Computed values

With DFT (r2SCAN), we obtain for TiV6Ge (space group Pm-3) a cell volume per atom of 14 Å³ per atom.

Calculations on Mg2 Te3 Zn1 (space group Cmc21) with r²SCAN+rVV10 yield a cell volume per atom of 32 Å³ per atom.

With DFT (r2SCAN), we obtain for Al2 O5 Sn1 (space group Pnnm) a cell volume per atom of 12 Å³ per atom.

In experiments on Au2 Ca5 (C2/c), the volume is 31.50 Å³/atom (diffraction). With DFT (r2SCAN), we obtain for Au2 Ca5 (space group C2/c) (spin-paired calculation) a cell volume per atom of 32 Å³ per atom.

Calculations on Fe1 Ga2 Mn1 (space group I4/mmm) with DFT (r2SCAN) yield a cell volume per atom of 13 Å³ per atom.

Calculations on Ho2Ni2Al (space group Immm) with DFT (r2SCAN) yield a cell volume per atom of 18 Å³ per atom.

With DFT (r2SCAN), we obtain for Os1 Pb1 Sc2 (space group P4/mmm) a cell volume per atom of 21 Å³ per atom.

With hybrid DFT (HSE06), we obtain for La3 O6 Y1 (space group R-3) a cell volume per atom of 17 Å³ per atom.

When Al2 Ca3 O6 (Pm-3m) is measured, the volume is 13.43 Å³/atom (diffraction). Calculations on Al2 Ca3 O6 (space group R3) with DFT (r2SCAN) yield a cell volume per atom of 14 Å³ per atom.

Calculations on BiSc6Se5 (space group C2/m) with DFT (r2SCAN) yield a cell volume per atom of 21 Å³ per atom.

With DFT (r2SCAN), we obtain for Ge64 Y1 (space group P-43m) a cell volume per atom of 23 Å³ per atom.

Calculations on C1 Sc3 Zn1 (space group Pm-3m) with DFT (r2SCAN) yield a cell volume per atom of 18 Å³ per atom.

Calculations on Cl8 K6 Sr1 (space group Fm-3m) with hybrid DFT (HSE06) yield a cell volume per atom of 34 Å³ per atom.

Calculations on O5 Sc2 Sn1 (space group Amm2) with DFT (r2SCAN) yield a cell volume per atom of 13 Å³ per atom.

Calculations on Zr3In2N (space group P4132) with DFT (r2SCAN) yield a cell volume per atom of 18 Å³ per atom.

With DFT (r2SCAN), we obtain for B4 Ca2 Ni5 (space group C2/m) (spin-paired calculation) a cell volume per atom of 12 Å³ per atom.

With DFT (r2SCAN), we obtain for Cd4 O3 S1 (space group I-42m) a cell volume per atom of 18 Å³ per atom.

Calculations on In2GeS (space group P-4m2) with r²SCAN+rVV10 yield a cell volume per atom of 27 Å³ per atom.

Calculations on Ca2 O1 Pb2 Sc2 (space group I4/mmm) with DFT (r2SCAN) yield a cell volume per atom of 23 Å³ per atom.

With r²SCAN+rVV10, we obtain for Hf1 Ta2 Te6 (space group C2/m) a cell volume per atom of 28 Å³ per atom.

With HSE06+D3, we obtain for Cu1 Hg1 In1 Te3 (space group Cm) a cell volume per atom of 30 Å³ per atom.

Calculations on YCoNi (space group Imma) with DFT (r2SCAN) yield a cell volume per atom of 15 Å³ per atom.

With r²SCANh, we obtain for Ge2 O6 Ti1 (space group P42/mnm) a cell volume per atom of 10 Å³ per atom.

Experiment gives Ba1 Ga1 La1 O4 (P212121) a volume of 15.42 Å³/atom (diffraction). With DFT (r2SCAN), we obtain for Ba1 Ga1 La1 O4 (space group P212121) a cell volume per atom of 15 Å³ per atom.

With rev-vdW-DF2, we obtain for AsTe2 (space group C2/m) a cell volume per atom of 29 Å³ per atom.

As measured, PbBi2S4 (Pnma) has a volume of 25.19 Å³/atom (diffraction). Calculations on PbBi2S4 (space group Pnma) with HSEsol yield a cell volume per atom of 24 Å³ per atom.

Calculations on CuHg2InSe4 (space group Cm) with r²SCAN+rVV10 yield a cell volume per atom of 26 Å³ per atom.

With DFT (r2SCAN), we obtain for Al1 Ge1 Te3 (space group P-31m) a cell volume per atom of 31 Å³ per atom.

Calculations on Mn4H7 (space group P21/m) with r²SCAN+rVV10 yield a cell volume per atom of 8 Å³ per atom.

Calculations on Cu2 S2 Se2 Si1 Zn1 (space group C2) with DFT (r2SCAN) yield a cell volume per atom of 19 Å³ per atom.

With DFT (r2SCAN), we obtain for Ni1 Pr1 Zn4 (space group P-6m2) a cell volume per atom of 17 Å³ per atom.

Calculations on Lu1 O4 W1 (space group P-1) with r²SCAN+U yield a cell volume per atom of 12 Å³ per atom.